Computed values

ZrRhBi (F-43m)
functional: DFT-r2SCAN
mean atomic volume: 21.9 Å3/atom

NbIr4 (I4/m)
functional: PET-OMat-S (machine-learned potential)
mean atomic volume: 15.2 Å3/atom

VAl (Cmcm)
functional: PET-MAD-S 1.6 (machine-learned potential)
mean atomic volume: 14.3 Å3/atom

Cu2CdSnS2Te2 (Fmm2), at 2 GPa
functional: SG4
mean atomic volume: 24.0 Å3/atom

ordered Sc0.25Ga0.25Al0.5N (P3m1)
functional: PET-OMat-S (machine-learned potential)
mean atomic volume: 11.9 Å3/atom

Ca2AuP (R3m)
functional: optB88-vdW
mean atomic volume: 26.7 Å3/atom

tetrataenite (NiFe), +1.5% biaxial strain in the (110) plane
functional: DFT-PBEsol
mean atomic volume: 10.9 Å3/atom
lab value: unstrained NiFe (P4/mmm): volume 11.49 Å³/atom (diffraction)

Zr3Se4Te2 (P-3m1)
functional: rVV10
mean atomic volume: 27.9 Å3/atom

ordered ZrS0.5Se1.5 (P-3m1)
functional: DFT (LDA)
mean atomic volume: 23.0 Å3/atom

B1 SrO, +1.6% biaxial strain in the (001) plane
functional: PET-OMat-S (machine-learned potential)
mean atomic volume: 18.0 Å3/atom
lab value: unstrained SrO (Fm-3m): volume 17.19 Å³/atom (298 K, diffraction)

IrAl5 (I4/mcm)
functional: r²SCAN+rVV10
mean atomic volume: 16.5 Å3/atom

In4BiSb2Se (I-42m)
functional: PET-OMAD-S (machine-learned potential)
mean atomic volume: 34.7 Å3/atom